Simulation summary

Al1 In2 N3 (space group P$\bar{3}$m1), ε$_{biax}$ = -0.8% in the (0001) plane | HSE06 | theoretical E$_{gap}$: 2.35 eV
delafossite ScCuO2 (space group R-3m), -1.2% uniaxial strain along [0001] | rigid-ion Morse (force field) | strain energy E$_s$: 2.767 meV per atom | σ$_{uniaxial}$ (tensile > 0): -5.829 GPa
Cd5 S2 Se2 Te2 Zn1 (space group Cm) | PET-MAD-S 1.6+D3(BJ) (machine-learned potential) | Hill shear modulus: 15.55 GPa | Hill Young's modulus E$_H$: 42.35 GPa | maximum zone-centre phonon frequency ω$_{max}$ of the modelled cell: 295.3 cm^-1 | energy of mixing ΔE$_{mix}$ (reference states: Cd$_5$ZnSe$_4$Te$_2$ and Cd$_5$ZnS$_4$Te$_2$, both in space group Cm): -0.337 meV per atom | VRH Poisson's ratio: 0.362 | polycrystalline P-wave velocity: 3.624 km s⁻¹
LuTaSe4 (space group P2/c), -1% uniaxial strain along [010] | r2SCAN | lowest zone-centre optic mode frequency (negative when imaginary): 52.91 cm^-1
Ti1 Zn2 (space group P$\bar{6}$2m) | PBEsol | lowest zone-centre optic mode frequency (negative when imaginary): 107.4 cm^-1
O6 Sb2 Sn1 Sr1 (space group R3), at p = 4 GPa | HSE06+BSE | binding energy of the lowest Q = 0 exciton: 0.590 eV | lowest bright exciton energy: 3.268 eV | refractive index at 589 nm including excitonic effects: 2.417
Ti3MoCuNi (space group I4/mmm), +2% biaxial strain in the (110) plane, other dimensions held | HSE06 | mean density of states in a window of roughly ±0.4 eV centred on E$_F$: 0.792 states/eV per atom | strain energy E$_s$: 11.42 meV per atom | average in-plane stress (tensile positive): 5.986 GPa
Ag1 As2 Cu1 Ga4 Te4 (space group C222) | vdW-DF2 | polycrystalline transverse sound velocity: 1.859 km s⁻¹ | elastic Debye temperature θ$_D$: 197.3 K
Sb1 Sc2 Te1 (space group P4/mmm) | r2SCAN (remark: without LO-TO splitting) | highest phonon wavenumber at q = 0 (without LO–TO splitting): 214 cm^-1
SrNbNO2 (space group P4mm) | r2SCAN+D3(BJ)-ATM | total (electronic + ionic) dielectric constant: 26.7
As3 Ga5 Se3 (space group Pmm2) | r2SCAN | average volume per atom: 24.0 Å³/atom
Br2 Rb1 (space group I4/mmm) | PBEsol | E$_f$: -1.35 eV/atom
AgMgInSe3 (space group Cm) | GW (G₀W₀@r2SCAN) | theoretical E$_{gap}$: 1.27 eV
As2 Bi4 Se3 Te1 (space group Cm) | PBEsol | E$_f$: -0.18 eV/atom
Bi1 La2 (space group I4/mmm) | HSE06 | average volume per atom: 34.1 Å³/atom
powellite (calcium molybdenum oxide), -1% uniaxial deformation along [001] | LDA | theoretical E$_{gap}$: 3.22 eV [measured: unstrained CaMoO4 (I41/a): band gap = 3.87 eV (powder, optical band gap)]
CsCl-type strontium monotelluride | r2SCANh (remark: doubtful: it includes the strain energy of another functional's geometry) | relative energy (rocksalt phase = 0): 270.9 meV per atom
BeCu2Cl4 (space group I-42m), at 8 GPa | PBEsol+D3(BJ) | theoretical E$_{gap}$: 2.58 eV
wolframite-type gallium orthotantalate, +2.4% biaxial strain parallel to (001), zero out-of-plane strain | HSE06 | average nearest-neighbor distance: 1.947 Å | shortest Ta–X distance (X in the first shell): 1.915 Å | distance from tantalum to the furthest atom in its first coordination sphere: 2.158 Å
ScZrV2P2 (space group I4mm) | PBEsol (remark: without LO-TO splitting) | highest phonon wavenumber at q = 0 (without LO–TO splitting): 379 cm^-1
Cr1 Rh1 (space group P4/mmm) | HSE06 | mean density of states in a window of roughly ±0.2 eV centred on E$_F$: 0.473 states/eV per atom | Fermi velocity averaged over the Fermi surface: 7.093 10⁵ m/s | Hill shear modulus: 177.3 GPa | Hill Young's modulus E$_H$: 444.1 GPa | elastic stiffness coefficient c$_{11}$: 646.5 GPa | elastic stiffness coefficient c$_{12}$: 75.34 GPa
Au1 Br1 Rb2 (space group R$\bar{3}$m), cell parameters taken from Rb$_2$AuCl | SG4 | theoretical minimum direct energy gap: 3.020 eV
La2 Mn2 O3 Te2 (space group I4/mmm), ε$_{biax}$ = -0.8% in the (100) plane | TPSS | net magnetization: 0.00 μB/atom
YN (space group P63/mmc) | PBEsol | theoretical E$_{gap}$: 0.61 eV [measured: YN (Fm-3m): band gap = 1.5 eV]
Ca2 Eu1 Zn2 (space group Cmmm) | r2SCAN | average volume per atom: 30.0 Å³/atom
Cd1 Te2 Zn1 (space group Pmm2), ε$_{biax}$ = -1% in the (001) plane | bond-order (force field) | average volume per atom: 30.4 Å³/atom
Al6 Fe3 Hf1 Ti2 (space group Imm2) | r2SCAN | D$_{calc}$: 6.073 g/cc | average nearest-neighbor distance: 2.575 Å | a: 4.265 Å | cell parameter along the b axis: 12.79 Å | unit cell dimension c: 6.051 Å | average of the 14 shortest interatomic distances from the Fe site: 2.789 Å
In2 Ni1 Sc3 (space group P4/mmm) | MS0 | net magnetization: 0.03 μB/atom
rhombohedral Al4C3 (space group R-3m) | r2SCAN+D4 | theoretical minimum direct energy gap: 2.386 eV
Ba2 Hf1 O6 Ta1 (space group Fm$\bar{3}$m) | r2SCAN | average volume per atom: 14.1 Å³/atom
Mg1 O1 Y3 (space group Pm$\bar{3}$m) | rev-vdW-DF2 | lowest zone-centre optic mode frequency (negative when imaginary): 125.4 cm^-1
Hf3 Te2 (space group I4/mmm), ε$_{biax}$ = +1.5% in the (001) plane | r2SCAN-L | mean density of states in a window of roughly ±0.2 eV centred on E$_F$: 0.509 states/eV per atom